1. Mg6Ir2Rh (space group P-3m1), (10-10) surface, 7.8 Å film: PBEsol vacuum work function 3.8 eV
2. intermetallic Ba2PtCuZn6 (space group R-3m), (10-10) slab, 7.6 Å film: r2SCAN vacuum work function 2.9 eV
3. Ti3Se2S3Te (space group P1): HSE06+D3(BJ) (remark: doubtful: it includes the strain energy of another functional's geometry) formation energy per atom -1.3 eV atom⁻¹
4. ordered K0.5Na0.5RuO3 (space group C2/c), Cs-on-K substitution, 1 in 4: HSE06 (remark: not the ground state; doubtful: two programs disagree under PBEsol) calculated highest occupied to lowest unoccupied eigenvalue gap 2.332 eV, net spin magnetisation per cell 8 μB
5. intermetallic Sc3Au2Cu (space group P4/mmm): BLYP mean density of states in a window of roughly ±0.2 eV centred on E_F 0.744 states/eV per atom
6. CaPtPdGe2 (space group I-4m2): r2SCAN mean density of states in a window of roughly ±0.4 eV centred on E_F 0.482 states/eV per atom
7. Hf3InP (space group Cmcm): MACE-MPA-0 (machine-learned potential) Hill shear modulus 42.47 GPa, Young's modulus (Voigt–Reuss–Hill average) 111.9 GPa, maximum zone-centre vibrational frequency of the computational cell 370.8 1/cm, ν_H 0.317, longitudinal wave speed c_L in a polycrystal 3.809 km/s, S-wave velocity of the polycrystalline material 1.970 km/s
8. SbSI (space group C2/m), neutral Sb interstitial, 36-atom cell, from the pure elements: PET-OMat-S+D3(BJ) (machine-learned potential) E_form 1.8 eV
9. intermetallic ScRhNiZn (space group F-43m), Co-on-Ni substitution, 1 in 8: r2SCAN (remark: doubtful) mean density of states in a window of roughly ±0.4 eV centred on E_F 0.328 states/eV per atom
10. Ca2ZnNAs (space group P21/m): r2SCAN CBM effective mass 0.72 m₀
11. intermetallic FeIr2 (space group C2/m), (100) slab, 9.3 Å film: r2SCAN (remark: not the ground state) magnetic moment per atom 1.2 Bohr magnetons per atom
12. LiNa2PSe4 (space group I-4), (100) slab, 7.1 Å film: PBEsol+D3(BJ) EA 3.8 eV
13. gold tin antimonide AuSn3Sb (space group P2_1/c): PBEsol volume per atom 27 Å3/atom
14. Ir2CeB2C (space group I4/mmm): MACE-MPA-0 (machine-learned potential) volume per atom 13 Å3/atom [measured: volume 12.79 Å³/atom (diffraction)]
15. TiW2SiC4 (space group P3m1): PBEsol formation energy per atom 0.2 eV atom⁻¹
16. yttrium nickel boride YNi5B2 (space group Immm), neutral B vacancy, 32-atom cell, from the pure elements: HSE06 (remark: doubtful: it includes the strain energy of another functional's geometry) E_form 1.8 eV
17. HfTeH2 (space group R3m), (11-20) slab, 5.3 Å film: PBEsol calculated minimum direct band gap 0.834 eV
18. Rh2Co (space group P-3m1), (10-10) surface, 6.8 Å film: HSE06 mean density of states in a window of roughly ±0.2 eV centred on E_F 0.484 states/eV per atom, degree of spin polarisation around E_F -38.38 %, maximum spin magnetic moment on a single atom 2.339 μB
19. hexagonal WSi2 (space group P6222), Gd substituting for W, 1 in 9: PBEsol lattice parameter along the a axis 4.673 Å, length of lattice vector c 6.571 Å, average bond length at the dopant site (10 nearest neighbors) 2.705 Å, relative variation of the volume per atom 3.569 %
20. intermetallic Pt5Al (space group C2/m), (110) slab, 10.9 Å film: r2SCAN+SOC vacuum work function 5.1 eV
21. barium zinc antimonide BaZn2Sb2 (space group Pnma), (010) slab, 9.0 Å film: EV93 valence band maximum below the vacuum level 3.4 eV
22. Ag7Al3 (space group Pmm2), (110) surface, 9.4 Å film: LDA (remark: doubtful: it includes the strain energy of another functional's geometry) γ_surf 1.1 J m-2
23. intermetallic Ni7Al (space group I4/mmm), (100) slab, 7.0 Å film: PBEsol γ_surf 2.6 J m-2
24. scandium manganese germanide ScMnGe (space group P-62m), (10-10) slab, 22.6 Å film: HSE06 (remark: doubtful) vacuum work function 3.3 eV
25. strontium nickel germanide SrNi3Ge2 (space group P6_3/mmc): PBEsol volume per atom 16 Å3/atom
26. nickel zinc antimonide Ni9Zn2Sb (space group P4/mmm), As-on-Sb substitution, 1 in 4: PBEsol energy of substitution -0.2 eV
27. zirconium antimonide Zr2Sb (space group I4/mmm), neutral Zr vacancy (8-fold site), 30-atom cell, Zr-rich: PET-OMat-S (machine-learned potential) E_form 0.9 eV
28. rubidium chromium tin selenide RbCrSnSe4 (space group Pm), neutral Se vacancy (site 2 of 4), 28-atom cell: r2SCAN+rVV10 (remark: doubtful: the moment doesn't fit the electron count, so bands are partly filled on this k-mesh) net spin magnetisation per cell 10.5 μB, maximum spin magnetic moment on a single atom 3.079 μB
29. lanthanum iron gallium germanide La3FeGa3Ge2 (space group P-62m), (10-10) slab, 6.2 Å film: r2SCAN+rVV10 mean density of states in a window of roughly ±0.2 eV centred on E_F 1.000 states/eV per atom
30. hafnium antimonide Hf3Sb (space group P1), Bi-on-Sb substitution, 1 in 8: N12 mean density of states in a window of roughly ±0.4 eV centred on E_F 0.726 states/eV per atom
31. Fe4AsP3Se4 (space group P1): HSE06 formation energy per atom -0.1 eV atom⁻¹
32. MoAlN2 (space group P3m1): SevenNet-l3i5 (machine-learned potential) bulk modulus K 220 GPa